First-principles data

## Zr5Rh2Pt [Fmmm]
r²SCAN results
lattice constant a: 9.588 Å
unit-cell parameter b: 9.588 Å
unit-cell parameter c: 13.76 Å

## high-pressure clinoenstatite (MgSiO3), Fe-for-Si substitution, 12.5% Fe-doped
HSE06 results
lattice constant a: 9.472 Å
unit-cell parameter b: 8.838 Å
unit-cell parameter c: 5.051 Å
average distance from the dopant site to its 4 nearest neighbors: 1.783 Å
change in average atomic volume: 1.229 %

## LuB2C [Pbam]
r²SCAN results
lattice constant a: 6.667 Å
unit-cell parameter b: 6.768 Å
unit-cell parameter c: 3.576 Å
measured: a = 6.743 Å (single-crystal and powder X-ray diffraction, on the paper's own axes)

## Sc4Hf3TaN8 [R-3m], P-for-N substitution (next to 3 Hf and 3 Sc), site fraction 1/16
r²SCAN results
lattice constant a: 6.409 Å
unit-cell parameter c: 15.77 Å
average distance from the dopant site to its 6 nearest neighbors: 2.393 Å
change in average atomic volume: 3.479 %

## CuP4, (010) film, about 7 Å thick
PBEsol results
lattice constant a: 4.843 Å
unit-cell parameter b: 6.951 Å
average distance from each atom to its closest neighbor: 2.234 Å
vertical height h between the lowest and highest atoms: 6.440 Å

## Na2ZnSnTe4 [I-4], Cd-for-Zn substitution, site fraction 1/4
r²SCAN results
lattice constant a: 7.233 Å
unit-cell parameter c: 11.15 Å
average distance from the dopant site to its 4 nearest neighbors: 2.828 Å
change in average atomic volume: 1.506 %

## Co3Ag2Cu2 [R3m]
r²SCAN results
lattice constant a: 2.634 Å
unit-cell parameter c: 45.52 Å

## Sc4As3Se [Pm-3m], P-for-Se substitution, site fraction 1/4
r²SCAN results
lattice constant a: 5.467 Å
average distance from the dopant site to its 6 nearest neighbors: 2.648 Å
change in average atomic volume: -0.355 %

## La2Pt3PdSn2 [P3m1]
r²SCAN results
lattice constant a: 4.615 Å
unit-cell parameter c: 9.615 Å
crystal density: 11.30 g cm⁻³
average distance from each atom to its closest neighbor: 2.850 Å
shortest interatomic distance: 2.740 Å

## Nb3Ir [Pm-3n], Re-for-Nb substitution, site fraction 1/24
r²SCAN results
lattice constant a: 5.138 Å
average distance from the dopant site to its 14 nearest neighbors: 2.966 Å
change in average atomic volume: -0.720 %

## Sn3Ge11Si2 [P3m1]
r²SCAN results
lattice constant a: 4.107 Å
unit-cell parameter c: 26.98 Å

## thortveitite-type In2Ge2O7 [C2/m], Se substituting for In, 1 in 6
PBEsol results
lattice constant a: 6.681 Å
unit-cell parameter b: 8.911 Å
unit-cell parameter c: 4.921 Å
change in average atomic volume: 0.436 %

## AuInSn [C2/m]
r²SCAN results
lattice constant a: 7.614 Å
unit-cell parameter b: 4.451 Å
unit-cell parameter c: 9.135 Å
crystal density: 9.636 g cm⁻³
average distance from each atom to its closest neighbor: 2.791 Å
mean separation ⟨d⟩ between tin and its 3 closest neighbors: 2.869 Å

## Mn3Fe3PtNi [P4mm]
PBEsol results
remark: doubtful
lattice constant a: 3.541 Å
unit-cell parameter c: 7.111 Å

## γ2-Mn5Al8, Na-for-Mn substitution (next to 3 Al and 9 Mn), site fraction 1/10
r²SCAN results
lattice constant a: 13.04 Å
unit-cell parameter c: 7.863 Å
average distance from the dopant site to its 12 nearest neighbors: 2.801 Å
change in average atomic volume: 3.660 %

## Ba2MgB2O6 [R-3m]
PBEsol results
lattice constant a: 5.331 Å
unit-cell parameter c: 16.34 Å
measured: a = 5.343, c = 16.52 Å (diffraction)

## Mg2NbIn [P4/mmm]
r²SCAN results
lattice constant a: 4.233 Å
unit-cell parameter c: 4.373 Å

## Ti2Sn2SSe7 [P1]
rVV10 results
lattice constant a: 6.715 Å
unit-cell parameter b: 7.003 Å
unit-cell parameter c: 7.003 Å

## TaW2S4Se2, Sb substituting for Ta in a sheet, 1 in 5
PBEsol results
lattice constant a: 3.248 Å
unit-cell parameter b: 17.06 Å
vertical height h between the lowest and highest atoms: 3.335 Å
average distance from the dopant site to its 6 nearest neighbors: 2.641 Å
areal strain based on area per atom: 0.911 %

## PbZnS2 [P3m1], P-for-S substitution (site 4 of 4), site fraction 1/16
r²SCAN+D3(BJ) results
lattice constant a: 3.854 Å
unit-cell parameter c: 14.98 Å
average distance from the dopant site to its 3 nearest neighbors: 2.631 Å
change in average atomic volume: -1.967 %

## Li2InGaTe4 [I-4]
r²SCAN results
lattice constant a: 6.432 Å
unit-cell parameter c: 12.27 Å

## RuO2 [P4_2/mnm], Ag-for-Ru substitution, site fraction 1/8
r²SCAN results
lattice constant a: 4.525 Å
unit-cell parameter c: 3.119 Å
average distance from the dopant site to its 6 nearest neighbors: 2.166 Å
change in average atomic volume: 2.427 %

## TiO [Pm], S-for-O substitution (site 1 of 9), site fraction 1/18
r²SCAN results
lattice constant a: 7.752 Å
unit-cell parameter b: 2.878 Å
unit-cell parameter c: 8.806 Å
average distance from the dopant site to its 5 nearest neighbors: 2.251 Å
change in average atomic volume: 3.245 %

## Nb2Si3C5 [P3m1], Ge-for-C substitution (site 3 of 5), site fraction 1/20
r²SCAN results
lattice constant a: 3.182 Å
unit-cell parameter c: 13.94 Å
average distance from the dopant site to its 4 nearest neighbors: 2.394 Å
change in average atomic volume: 2.701 %